First-principles data

1. Sc2Se2Te (No. 166), free-standing 2D crystal, 1L: r2SCAN (remark: doubtful: it includes the strain energy of another functional's geometry) heat of formation -1.72 eV per atom
2. SnAl3 (No. 139), neutral Al vacancy (site 1 of 2), 32-atom supercell: PBEsol density of states N(E) averaged over approximately EF ± 0.4 eV 0.478 states/eV per atom
3. C11b Cr2Al (I4/mmm): LDA calculated band gap 0.00 eV
4. GaBAs2 (No. 156): PET-OMat-S (machine-learned potential) atomic volume 18.6 Å3/atom
5. CdMg (No. 156), Li on the Mg site (site 2 of 3), Li doping level: 16.7%: r2SCAN density of states N(E) averaged over approximately EF ± 0.4 eV 0.315 states/eV per atom
6. NbAs2 (No. 12): PBE lattice parameter a 9.439 Å, lattice parameter b 3.411 Å, lattice constant c 7.867 Å; vs experimental value: a = 9.356, b = 3.383, c = 7.797 Å (powder X-ray diffraction, on the paper's own axes)
7. rutile TiO2 (P42/mnm), (001) surface, 5.8 Å film: LDA electron affinity 4.34 eV; vs experimental value: TiO2 (rutile, P42/mnm): electron affinity 3.9 eV (approximate)
8. WGe2 (No. 139), (110) facet, thickness t = 11.7 Å: PBEsol γ_surf 1.96 J/m2